| crystal | symmetry | system | theory | remark | result | experiment |
|---|---|---|---|---|---|---|
| Au$_4$Al (101) | I4/m | 11.6 Å thick film | DFT-HSE06 | - | calculated E$_{gap}$ 0.00 eV | bulk Au4Al (P213): band gap = 0 eV (a metal, no gap) |
| MoAl$_5$ | R-3c | Zn$_{\mathrm{Mo}}$, site fraction 1/8 | DFT (LDA) | - | near-Fermi-level density of states (DOS, window half-width ≈ 0.4 eV) 0.326 states/eV per atom | - |
| NiTaO$_4$ | I4$_1$md | - | HISS | - | calculated E$_{gap}$ 2.92 eV | - |
| RbMgSbBr$_6$ (11-20) | P312 | 10.6 Å thick film | HSEsol | - | calculated smallest direct gap 3.620 eV | - |
| BaSrLa$_2$Cu$_2$S$_6$ | Amm2 | - | WC | doubtful: it includes the strain energy of another functional's geometry | formation enthalpy -1.83 eV atom⁻¹ | - |
| Sr$_2$SnO$_2$S$_2$ | C2/m | - | DFT-HSE06 | - | a 12.16 angstrom; cell length b 3.826 angstrom; c-axis lattice parameter 7.006 angstrom; ρ 4.647 g/cm³; mean nearest-neighbour (NN) spacing 2.291 angstrom; angle between the a and c axes of the conventional cell 121.2 degrees | - |
| Mo$_6$C$_2$AsP | Amm2 | - | r2SCAN+D3(BJ)-ATM | doubtful: the cell and its end members may not have kept one structure | enthalpy of mixing ΔH$_{mix}$ from the Cmcm end members Mo$_3$CAs and Mo$_3$CP 7.747 meV atom⁻¹ | - |
| TaSn2Pt2Se10 | P-3m1 | neutral F interstitial, 45-atom cell | HSE06+D3(BJ) | - | near-Fermi-level density of states (DOS, window half-width ≈ 0.4 eV) 0.079 states/eV per atom | - |
| La$_2$TaN$_3$O (100) | Immm | 4.0 Å thick film | DFT-HSE06 | - | surface energy per unit area 0.98 J/m^2 | - |
| Rb$_4$KF$_5$ (100) | I4/mmm | 3.9 Å thick film | DFT-HSE06 | - | calculated smallest direct gap 6.280 eV | - |
| Au2Sn3 | P63/mmc | - | DFT-r2SCAN | - | formation enthalpy -0.09 eV atom⁻¹ | - |
| Y4AlS3 | Cmmm | - | DFT-r2SCAN | - | near-Fermi-level density of states (DOS, window half-width ≈ 0.4 eV) 0.341 states/eV per atom | - |
| CrSbSe$_3$ | Pnma | - | DFT (LDA) | - | maximum atom-resolved spin moment 3.339 μ_B | - |
| ZrPd2Au | I4/mmm | - | PET-MAD-S 1.6 (machine-learned potential) | - | formation enthalpy -0.73 eV atom⁻¹ | - |
| Al$_3$B$_2$As$_5$ | Cm | V$_{\mathrm{As}}$ (q = 0) (next to 1 B), calculated in a cell of 30 atoms | DFT (LDA) | doubtful | M$_{tot}$ per cell 0.325 μ_B; maximum atom-resolved spin moment 0.027 μ_B | - |
| In$_2$MnZr$_2$S$_6$ | C2/m | Cu$_{\mathrm{i}}$ (q = 0), 33-atom cell, chemical potentials of the pure elements | SCAN+rVV10 | not the ground state; doubtful: it includes the strain energy of another functional's geometry | E$_{form}$ 1.02 eV | - |
| In$_3$Ga$_2$Al$_2$As$_7$ | P1 | In$_{\mathrm{Ga}}$ (q = 0) (site 2 of 2), 28-atom cell, chemical potentials of the pure elements | DFT-HSE06 | doubtful: it includes the strain energy of another functional's geometry | E$_{form}$ 0.24 eV | - |
| Cr$_2$Ag$_2$SbS$_6$ (010) | C2/m | 10.7 Å thick film | DFT (LDA) | - | EA 4.76 eV | - |
| Ta3Mo | P21/m | (010) surface, 9.2 Å film | DFT (LDA) | - | work function φ 4.91 eV | - |
| MgCd$_2$Zn$_3$S$_6$ (10-10) | P31m | 5.9 Å thick film | MGGAC | - | EA 3.24 eV | - |
| Y$_2$PdGe (010) | Amm2 | 3.9 Å thick film | DFT-HSE06 | - | calculated E$_{gap}$ 0.24 eV | - |
| ScZrSe | P4/nmm | - | PET-OMat-S (machine-learned potential) | without LO-TO splitting | highest phonon wavenumber at q = 0 (without LO–TO splitting) 220 cm-1 | - |
| Sc$_2$RuCo | P4/mmm | - | DFT-r2SCAN | - | near-Fermi-level density of states (DOS, window half-width ≈ 0.2 eV) 0.474 states/eV per atom | - |
| ZrMnZn$_3$Cu | R3m | - | DFT (LDA) | - | magnetic moment 0.32 μB per atom | - |
| NbIr | P4/mmm | Na$_{\mathrm{Nb}}$, site fraction 1/16 | DFT-PBEsol | - | near-Fermi-level density of states (DOS, window half-width ≈ 0.4 eV) 0.849 states/eV per atom | - |
| Na$_2$AgAuTe$_2$ (11-20) | P-6m2 | 9.3 Å thick film | DFT-HSE06 | - | ionisation energy 5.80 eV | - |
| Fe$_5$Co$_3$B$_8$ | Pm | - | PBEsol+DMFT | - | largest persistent d-electron local moment in the paramagnet 1.001 μ_B; largest equal-time local magnetic moment of any d shell 1.933 μ_B | - |
| CuAl$_2$AsSe$_2$ | I-4m2 | Sb$_{\mathrm{Se}}$, site fraction 1/10 | evGW0@r2SCAN | doubtful | calculated largest eigenvalue gap in the neighborhood of the Fermi level 0.606 eV | - |
| TiIrGe (11-20) | P-6m2 | 8.5 Å thick film | DFT-HSE06 | - | calculated E$_{gap}$ 0.00 eV | bulk TiIrGe (Pnma): band gap = 0 eV (a metal, no gap) |
| Sr$_2$Na$_4$SeS$_3$ | Cm | - | PBEsol+D3(BJ) | doubtful | harmonic mean of the directional hole effective masses 0.942 m₀ | - |
| Ta6Mo | I4/mmm | (101) surface, 9.6 Å film | DFT-HSE06 | - | near-Fermi-level density of states (DOS, window half-width ≈ 0.2 eV) 0.662 states/eV per atom | - |
| VRh$_2$ (100) | Pnma | 10.3 Å thick film | DFT-PBEsol | - | surface energy per unit area 2.84 J/m^2 | - |